Calculated properties

## Ru₅Si₃ in Pbam, No. 55, uniaxially strained by +2.4% along [001]
LDA results
cell volume per atom: 12.7 Å3/atom

## copper(II) fluoride (CuF₂) in Pbca, No. 61, uniaxially strained by -0.5% along [100]
r²SCAN+rVV10 results
magnetization M: 0.00 μB/atom

## silver indium sulfide (AgInS₂) in Pmn2₁, No. 31
r2SCAN results
cell volume per atom: 24.9 Å3/atom
expt.: AgInS2 (R-3m): volume 19.76 Å³/atom (diffraction)

## Hf₂LaNaO₆ in P4/mmm, No. 123, at a pressure of 12 GPa
r²SCAN+SOC results
computed bandgap energy: 4.26 eV

## Ag₂Al₃Cu₃ in C2/m, No. 12, at a pressure of 2 GPa
EAM (force field) results
cell volume per atom: 15.1 Å3/atom

## S₅SeSn₆ in P3̄m1, No. 164
LDA results
wavenumber of the lowest-lying optical phonon at the Brillouin zone centre (negative if imaginary): 18.06 cm^-1

## Ge₂SeTe in R3̄m, No. 166
PBE results
computed bandgap energy: 0.29 eV

## AuInNi in P6₃/mmc, No. 194
PBEsol results
cell volume per atom: 15.8 Å3/atom

## InSbSeTe₂ in R3m, No. 160
rev-vdW-DF2 results
ΔE_f: -0.25 eV per atom

## CrHO₂ in Pm, No. 6
vdW-DF-C09 results
largest local spin magnetic moment μ_spin: 2.587 μ_B

## B₅InN₆ in Cm, No. 8
HSE06@PBE results
computed lowest direct band-gap energy E_dir: 1.963 eV

## N₄Si₂Zr in Pm, No. 6, ε = +2% along [100], all other strain components zero
PBE0 results
computed bandgap energy: 3.91 eV

## Ge6SiO8 in P63mc
PBEsol results
remark: doubtful: it includes the strain energy of another functional's geometry
ΔE_f: -1.49 eV per atom

## BrClCu, 2D form
HSE06 results
remark: doubtful: this k-mesh is coarse for a metal
workfunction: 6.31 eV

## HfTi in R3̄m, No. 166
PBEsol results
average DOS within approximately ±0.2 eV of the Fermi level: 1.620 states/eV per atom
⟨v_F⟩: 3.782 10⁵ m/s
energy relative to the Pmm2 phase: 107.8 meV/atom

## SiSn in Cm, No. 8
PBEsol results
cell volume per atom: 26.5 Å3/atom

## NbS₄Sn in P3m1, No. 156
r²SCAN+D3(BJ) results
ΔE_f: -0.87 eV per atom

## AlGaIn₂O₆ in Cm, No. 8
HSE06@PBE results
computed bandgap energy: 3.15 eV

## GeNi₄O₈Si in F4̄3m, No. 216, -4.5% equibiaxial strain in (001)
PBE results
cell volume per atom: 9.5 Å3/atom

## L12 trinickel silicide
revPBE results
remark: doubtful
average DOS within approximately ±0.2 eV of the Fermi level: 0.464 states/eV per atom

## Cs₂GeI₆Pb in Fm3̄m, No. 225, +3% equibiaxial strain in (001)
PBEsol results
hole effective mass m_h* harmonically averaged over directions: 0.094 m0
E_strain: 11.21 meV/atom
average in-plane stress (σ_xx + σ_yy)/2 (tensile > 0): 1.252 GPa

## germanium nitride (Ge₃N₄) in I4̄3d, No. 220, +1.5% biaxial strain parallel to (111), zero out-of-plane strain
PBE results
electron effective mass: 0.20 m0

## ReS₄Zr in P6̄m2, No. 187
LDA results
remark: doubtful
magnetization M: 0.00 μB/atom

## Cr2VO5 in Cmcm
PBE+U results
cell volume per atom: 11.5 Å3/atom